Computed values

| Formula | Space group | Functional | Result | experimental value |
|---|---|---|---|---|
| B3Be4CsO9 | Pnma, No. 62 | r²SCAN | hole effective mass along c 6.1 m_0; m*h,b 11 m_0; mh* along a 21 m_0 | - |
| InRuO4 | P2/c | r²SCAN | average Bader charge of In 2.03 e; average Bader charge of Ru 2.15 e; average Bader charge of O -1.05 e | - |
| NiPt6Sn | P4/mmm, No. 123 | r²SCAN | size of the spin moment per nickel atom with spin-orbit interaction included 1.27 μB | - |
| O5OsRb3 | Cmcm, No. 63 | r²SCAN | mean Bader atomic volume of rubidium 25.5 Å3; mean Bader atomic volume of osmium 11.3 Å3; mean Bader atomic volume of oxygen 16.6 Å3 | - |
| B8MgTa3 | P6/mmm, No. 191 | r²SCAN | ωp 5.15 eV; Fermi-surface rms average of vF 6.05 ×10⁵ m/s; ρλ 12.4 ×10⁻¹⁶ Ω m²; minimum plasma frequency 4.15 eV; maximum plasma frequency 5.58 eV; resistivity–mean free path product along the best axis 10.5 ×10⁻¹⁶ Ω m² | - |
| MnCu4In | F-43m | r²SCAN | Mn atomic magnetic moment μ(Mn) 4.21 μB; In atomic magnetic moment μ(In) -0.06 μB | MnCu4In (P63mc): ordered moment 4.5 μB (for Mn, at 22 K, by neutron diffraction) |
| CGa2OSc6 | Fm-3m, No. 225 | r²SCAN | formation enthalpy -1.25 eV per atom | - |
| HfTi8 | I4/mmm | r²SCAN | volume-normalised absorption cross-section of a small spherical particle in water over 400–700 nm 14 μm²/μm³; volume-normalised absorption cross-section of a small spherical particle in water over 700–1350 nm 5.2 μm²/μm³ | - |
| La2NiO6Pd | R-3, No. 148 | r²SCAN+U | per-atom electron population of the occupied Pd(4d) states 7.9; occupied Pd 4d band centre relative to the VBM -3.60 eV; per-atom electron population of the occupied O(2p) states 4.9; occupied O 2p band centre relative to the VBM -2.48 eV | - |
| Ba3F3N | P21/m, No. 11 | HSE06 | computed E_gap 2.27 eV | - |
| O24P6V4Zn | P-1, No. 2 | r²SCAN+U | shear modulus G 62.5 GPa; Young's modulus E 157 GPa; Poisson ratio (ν) 0.25; density 3.47 g/cm3; hydrostatic bulk modulus 98.6 GPa; A^U 0.71 | - |
| RaB4S7 | Pmn21 | r²SCAN | average volume per atom 17.2 Å^3/atom | - |